In the lab, undoped V2O5 (layered bulk V2O5, Pmmn) shows an optical gap of 2.35 eV (optical measurement from earlier literature). Substitutional P on the vanadium site in shcherbinaite (vanadia) (1 of 8 replaced) was studied in HSE06, where its theoretical largest Eg near the Fermi energy equals 3.079 eV and its theoretical E_gap (HOMO-LUMO) equals 3.079 eV.
Within DD-RSH-CAM, a neutral vacancy on the Sc sublattice (site 4 of 5) in monoclinic YSc5InN7 [Cm] (cell size N_atoms = 28) (remark: doubtful: a hybrid seldom loses a moment, so this one has probably kept a false state from its start) is found to have a theoretical largest Eg near the Fermi energy of 1.389 eV, a theoretical E_gap (HOMO-LUMO) of 0.000 eV, a total magnetization of the cell of 0.167 μ_B and a highest spin magnetic moment among all atomic sites of 0.520 μ_B.
Within RS-DDH, In4GaP2As3 [P1] is found to have a theoretical largest Eg near the Fermi energy of 0.571 eV and a theoretical E_gap (HOMO-LUMO) of 0.571 eV.
As measured, undoped MgSiN2 (wurtzite-type superstructure, orthorhombic, Pna21) has a band gap of 5.6 eV (powder, X-ray absorption and emission spectroscopy). Substitutional Mn on the Mg site in orthorhombic magnesium silicon nitride (1 of 8 replaced) was studied in v2-sregTM, where its theoretical largest Eg near the Fermi energy equals 2.422 eV and its theoretical E_gap (HOMO-LUMO) equals 2.422 eV.